Calculated properties

compound & space group & system & theory & remark & result & experiment \\
\hline
hexagonal BTO & - & - & DFT-HSE06 & - & calculated direct gap Eg^dir 3.36 eV; calculated energy gap including spin-orbit interaction 3.36 eV; volumetric mass density 5.92 g/cm3; decomposition energy (negative if stable) 5 meV/atom & density 5.806 g/cm³ (hexagonal); BaTiO3 (P4mm): smallest direct gap 3.05 eV (298 K, optical absorption), band gap 3.3 eV \\
lithium cobalt iron oxide (Li3Co2Fe3O8) & Im-3m, no. 229 & - & r2SCAN+U & - & modulus of elasticity in shear 80 GPa; modulus of elasticity in tension 204 GPa & - \\
La32BTe23 & I-4, no. 82 & - & r2SCAN+rVV10 & - & bulk modulus 61 GPa & - \\
Pb2(BF4)F3 & P-1 & (10-1) surface & r2SCAN+rVV10 & perhaps lowered by a distortion & surface energy σ 0.29 J/m^2 & - \\
cristobalite-type boron arsenate & - & - & HSE06 with spin-orbit coupling where it matters, over all directions & - & effective mass of electrons 0.65 m_0 & - \\
SrZrSb & P4/nmm & - & DFT-r2SCAN & the magnetic order is undecided & site magnetic moment (max.) 0.13 μB; spontaneous magnetization 0.00 T; Fermi-level spin polarization magnitude 0.00 %; FM stabilisation energy against the most favourable competing order -1 meV per magnetic atom & - \\
palladium aluminum germanide (Pd3Al4Ge) & R3m, no. 160 & (10-14) surface plane & DFT-r2SCAN & - & surface energy σ 1.16 J/m^2 & - \\
α-MgH2 & P42/mnm & - & DFT-HSE06 & - & volume per atom 10.1 Å^3/atom & volume 10.27 Å³/atom (diffraction) \\
CsNa2SrPt6B2 & P6/mmm, no. 191 & - & DFT-r2SCAN & - & volumetric mass density 10.83 g/cm3; cohesive energy (E_coh) 4.78 eV atom⁻¹; DOS at EF 0.28 per eV per atom & - \\
nickel aluminum oxide (Ni9Al2O12) & C2/m, no. 12 & ion: Cu, by: interstitial, directions: 1 & a search for hops corrected in HSE06 (with a learned potential, which alone relaxed some or all structures) & - & HSE06-calculated migration energy Em of Cu_i along the easiest route 3.82 eV & - \\
AgCu2TaTe4 & P-42m & - & DFT-r2SCAN & - & ΔEf -0.32 eV atom⁻¹ & - \\
ThNi3 intermetallic & Immm, no. 71 & - & r2SCAN+rVV10 & - & bulk modulus 145 GPa & - \\
LiPO3NH3 & R3, no. 146 & - & DFT-r2SCAN & - & volumetric mass density 1.89 g/cm3; decomposition energy (negative if stable) 22 meV/atom; cohesive energy (E_coh) 4.34 eV atom⁻¹ & - \\
aluminum tantalum nitride (Al3TaN4) & P6_3mc, no. 186 & - & DFT-r2SCAN & - & ΔEf -1.39 eV atom⁻¹ & - \\
Sc3Hf2B4N3 (10-16) surface & P6_3/mmc, no. 194 & - & DFT-r2SCAN & - & surface energy σ 2.58 J/m^2 & - \\
mercury indium aluminum sulfide (HgInAlS4) & I-4, no. 82 & - & DFT-r2SCAN & - & volume per atom 24.2 Å^3/atom & - \\